GGA-PBE run on rutile SnO2 (P42/mnm), +1.5% shear strain between [100] and [001] (remark: without LO-TO splitting) finished: top zone-centre optical mode = 708 cm-1; vs measured: unstrained SnO2 (rutile, P42/mnm): highest zone-centre phonon = 782 cm⁻¹ (single crystal, B2g, Raman active)
GGA-PBEsol run on β-quartz silicon(IV) oxide finished: effective mass of electrons = 0.52 m0; vs measured: SiO2 (amorphous): electron mass = 0.5 m_e (film, tunnelling effective mass, thermally grown thin oxide, Fowler-Nordheim tunnelling)
GGA-PBEsol run on monoclinic ordered Ge0.5Si2.5N4 (Pm), +4.5% [010]/[001] shear strain finished: computed energy gap = 4.0 eV
DFT-LDA run on rocksalt indium mononitride (Fm-3m) finished: ν_H = 0.248, longitudinal acoustic velocity (polycrystalline average) = 6.146 km s⁻¹, polycrystalline shear wave velocity = 3.557 km s⁻¹, Debye temperature from elastic wave velocities = 507.4 K; vs measured: InN (P63mc): Debye temperature = 660 K (298 K)
PET-OMat-S (machine-learned potential) run on hexagonal InGaAlN3 (P63mc) finished: B_0 = 153 GPa
SevenNet-l3i5 (machine-learned potential) run on orthorhombic ZrSnO4 (Cmmm) finished: lowest Γ-point phonon frequency excluding acoustic modes (imaginary reported as negative) = 126.6 cm-1
DFT-LDA run on elemental silicon (Si) finished: V/N = 20 Å³ per atom; vs measured: volume = 20.02 Å³/atom (298 K, diffraction)
r²SCAN run on orthorhombic NiAuSn8 (C222), +2% (001) biaxial strain, out-of-plane dimension fixed finished: mean density of states in a window of roughly ±0.2 eV centred on E_F = 0.406 states/eV per atom, mean biaxial stress (tension positive) = 2.575 GPa
GGA-PBE run on trigonal ordered In0.5Ga0.5P (P3m1), under biaxial strain of -2.25% in the (10-10) plane finished: V/N = 23 Å³ per atom
PBE+D3(BJ) run on trigonal ordered Sn0.8Ge0.2Se2 (P-3m1), uniaxially strained by -1.2% along [1-100] finished: average transverse strain = 0.398 %
DFT-LDA run on orthorhombic WZrTi2Si8 (Amm2), same cell size and shape as HfZrTi2Si8 finished: computed energy gap = 0.0 eV
PET-OMat-S (machine-learned potential) run on wurtzite copper monochloride, under biaxial strain of +1% in the (0001) plane finished: V/N = 20 Å³ per atom; vs measured: unstrained CuCl (P63mc): volume = 21.25 Å³/atom (diffraction)
GGA-PBE run on orthorhombic NaZnHCl2 (Pmmm), at a pressure of 20 GPa finished: d_max from Zn to its first coordination shell = 1.586 Å, dilatation ΔV/V = -24.09 %
DFT-LDA run on orthorhombic CuInSSe (I212121) finished: V/N = 22 Å³ per atom
GGA-PBEsol run on trigonal Rb3Sb2Cl9 (P321) (remark: doubtful) finished: V/N = 32 Å³ per atom
SevenNet-0+D3(BJ) (machine-learned potential) run on calomel (mercury monochloride), under biaxial strain of -2% in the (100) plane finished: strain energy = 1.834 meV/atom, mean biaxial stress (tension positive) = -0.489 GPa
vdW-DF-C09 run on rhombohedral Sn7C3Ge4 (R3m) finished: computed energy gap = 0.0 eV
GGA-PBE run on Ga3Al2As2Sb3 (R3m) finished: V/N = 27 Å³ per atom
MACE-MPA-0 (machine-learned potential) run on InGaPAs (R3m), +0.75% biaxial strain in the (0001) plane (remark: without LO-TO splitting) finished: top zone-centre optical mode = 325 cm-1
PBE+U run on trigonal Na4Ti3Mn2O12 (P-3) finished: ΔE_f = -2.6 eV per atom
GGA-PBEsol run on rhombohedral ScGa2AlO6 (R3) finished: computed direct gap E_g,dir = 4.033 eV
mBJ run on BaNCTeCl (P21/m), +2.4% biaxial strain in the (100) plane, other dimensions held finished: effective mass of electrons = 2.23 m0
r²SCAN run on PbGeMoO6 (P312) finished: orientationally averaged effective hole mass (harmonic average) = 0.655 m0
GGA-PBEsol run on tetragonal Ba3Bi2O6 (I4/mmm) finished: effective mass of electrons = 0.60 m0
DFT-LDA run on rhombohedral PbSn (R-3m), under biaxial strain of -1.5% in the (10-10) plane finished: mean density of states in a window of roughly ±0.2 eV centred on E_F = 0.490 states/eV per atom, average band velocity magnitude at E_F = 14.23 10⁵ m/s, mean biaxial stress (tension positive) = -0.772 GPa
SevenNet-l3i5 (machine-learned potential) run on tetragonal Mo2Ag2Cu (I4mm) finished: lowest Γ-point phonon frequency excluding acoustic modes (imaginary reported as negative) = 78.24 cm-1
DFT-LDA run on hexagonal ordered AlSe0.5S0.5 (P63mc) finished: relative energy E_rel (reference: P-3m1 ordering) = 0.207 meV/atom
MACE-MPA-0 (machine-learned potential) run on hexagonal niobium(III) nitride (NbN) (P63mc) finished: ΔE_f = -0.8 eV per atom; vs measured: NbN (phase not stated): formation enthalpy = -235.1 kJ/mol, or -1.218 eV/atom (298 K)
MACE-MPA-0 (machine-learned potential) run on tetragonal In3Te2S (I4/mmm) finished: B_0 = 36 GPa
GGA-PBE run on rhombohedral Zn3Ga2O6 (R3m), under biaxial strain of -1% in the (0001) plane finished: lattice parameter a = 3.207 Å, unit cell dimension c = 42.43 Å, density = 5.689 g/cc, average nearest-neighbor distance = 1.971 Å, shortest bond length from Ga to its first coordination sphere = 1.851 Å, d_max from Ga to its first coordination shell = 2.092 Å
r²SCAN run on Cd6Se5Te (Cm) finished: lattice parameter a = 22.80 Å, b lattice parameter = 4.394 Å, unit cell dimension c = 7.167 Å, density = 5.535 g/cc, average nearest-neighbor distance = 2.670 Å, conventional unit-cell parameter β = 90.03 degrees
SCAN run on trigonal InGa3B2N6 (P3m1) (remark: doubtful: it includes the strain energy of another functional's geometry) finished: ΔE_f = -0.3 eV per atom